{"formula": "orthorhombic Ag1 Bi1 K2", "sg": "Cmcm, orthorhombic", "case": "+0.75% uniaxial strain along [100]", "xc": "PBE", "lattice constant a [Å]": 10.87, "lattice constant b [Å]": 8.468, "lattice constant c [Å]": 6.467, "density [g/cm³]": 4.409, "mean distance to the nearest neighbour [Å]": 3.252, "shortest distance from Bi to its first shell of neighbours [Å]": 2.820}
{"formula": "Ga2AlPAs2", "sg": "Imm2", "case": "-0.5% biaxial strain in the (001) plane", "xc": "mBJ", "hole mass (harmonic mean over directions) [m_e]": 0.264}
{"formula": "tetragonal Cr1 N1", "sg": "I4/mmm, tetragonal", "case": "-1.2% biaxial strain in the (001) plane", "xc": "LDA", "strain normal to the (001) plane [%]": 0.387}
{"formula": "beta-Si3N4", "sg": "P63/m, hexagonal", "case": "+1% biaxial strain in the (10-10) plane", "expt.": "Si3N4 (amorphous): electron mass 0.5 m_e (film, approximate value)", "xc": "PBE", "mean electron effective mass [m_e]": 0.50}
{"formula": "Pb2SnGeF8", "sg": "P4mm", "xc": "HSE06@PBE", "theoretical smallest direct gap [eV]": 4.373}
{"formula": "hexagonal Re1 S4 W1", "sg": "P-6m2, hexagonal", "xc": "rev-vdW-DF2", "density [g/cm³]": 7.734, "mean distance to the nearest neighbour [Å]": 2.410, "lattice constant a [Å]": 3.182, "lattice constant c [Å]": 12.20, "mean distance from the S site to its 3 nearest neighbours [Å]": 2.410}
{"formula": "WZ InP", "case": "-3% biaxial strain in the (11-20) plane, other dimensions held", "xc": "PBEsol", "mean distance to the nearest neighbour [Å]": 2.487, "shortest distance from P to its first shell of neighbours [Å]": 2.487, "longest distance from P to its first shell of neighbours [Å]": 2.496}
{"formula": "rhombohedral Ag1 Al1 Cu2", "sg": "R-3m, rhombohedral", "xc": "PET-MAD-S 1.6 (machine-learned potential)", "bulk modulus [GPa]": 123}
{"formula": "wurtzite CdS", "case": "+3% biaxial strain in the (0001) plane", "expt.": "CdS (F-43m): highest zone-centre phonon 246 cm⁻¹ (film, 4.1 nm, 100 K, in situ resonant Raman)", "xc": "LDA", "remark": "without LO-TO splitting", "highest zone-center phonon frequency [cm-1]": 305}
{"formula": "cubic Co1 Si1", "sg": "Fm-3m, cubic", "xc": "PBEsol", "volume [Å³/atom]": 12}
{"formula": "NaCl-type GaAs", "expt.": "GaAs (F-43m): shear modulus 48.7 GPa, Young's modulus 117 GPa", "xc": "SCAN", "density of states within about 0.2 eV of the Fermi level [states/eV per atom]": 0.527, "mean Fermi velocity [10⁵ m/s]": 9.758, "shear modulus (Hill average) [GPa]": 27.02, "Young's modulus (Hill average) [GPa]": 73.15, "energy relative to the wurtzite structure [meV/atom]": 368.1}
{"formula": "rhombohedral Nb1 O8 Zr3", "sg": "R-3m, rhombohedral", "case": "at 5 GPa", "xc": "PBEsol", "lattice constant a [Å]": 3.543, "lattice constant c [Å]": 34.63, "density [g/cm³]": 6.543, "mean distance to the nearest neighbour [Å]": 2.154, "shortest distance from Zr to its first shell of neighbours [Å]": 2.174, "longest distance from Zr to its first shell of neighbours [Å]": 2.200}
{"formula": "TaNb3S8", "sg": "P2/m", "case": "-1% biaxial strain in the (001) plane", "xc": "GFN1-xTB (tight binding)", "density of states within about 0.4 eV of the Fermi level [states/eV per atom]": 0.860}
{"formula": "Co2InSb", "sg": "P21", "xc": "MACE-MPA-0 (machine-learned potential)", "volume [Å³/atom]": 16}
{"formula": "NiMnO3", "sg": "R3", "xc": "PBEsol", "formation energy [eV/atom]": -1.4}
{"formula": "HfZr3O8", "sg": "Amm2", "case": "-1% biaxial strain in the (001) plane", "xc": "r2SCAN", "longest distance from Zr to its first shell of neighbours [Å]": 2.068, "strain normal to the (001) plane [%]": 0.447}
{"formula": "C", "case": "ultrathin sheet, +0.8% biaxial strain in its plane", "xc": "LCBOP (force field)", "lowest optical phonon at the zone centre (negative if imaginary) [cm⁻¹]": 825.5}
{"formula": "rhombohedral Ga1 S1", "sg": "R3m, rhombohedral", "xc": "PBE+D3(BJ)", "energy relative to the P-6m2 structure [meV/atom]": -0.13}
{"formula": "GeO2", "sg": "Pa-3", "case": "on the lattice of RuO2", "xc": "PBEsol", "mean distance to the nearest neighbour [Å]": 1.968, "mean distance from the Ge site to its 6 nearest neighbours [Å]": 1.968}
{"formula": "Mn1 S1 Se1", "case": "ultrathin sheet", "xc": "MS2", "remark": "doubtful", "ionization energy [eV]": 5.2}
{"formula": "hexagonal Cd1 Cu5", "sg": "P6/mmm, hexagonal", "xc": "PET-OMAD-S (machine-learned potential)", "formation energy [eV/atom]": 0.1}
{"formula": "In3GaSe3S", "sg": "P3m1", "case": "-0.8% biaxial strain in the (0001) plane", "xc": "PBE+D3(BJ)", "lowest optical phonon at the zone centre (negative if imaginary) [cm⁻¹]": 21.16}
{"formula": "Mo2 S1 Se3", "case": "ultrathin sheet, +2.25% biaxial strain in its plane", "xc": "GFN1-xTB (tight binding)", "remark": "without LO-TO splitting", "highest zone-center phonon frequency [cm-1]": 345}
{"formula": "monoclinic N6 Nb2 Ti1 Zr3", "sg": "Pm, monoclinic", "case": "+1% uniaxial strain along [100]", "xc": "PET-OMAD-S (machine-learned potential)", "energy relative to the unstrained cell [meV/atom]": 0.925, "uniaxial stress, positive in tension [GPa]": 2.687}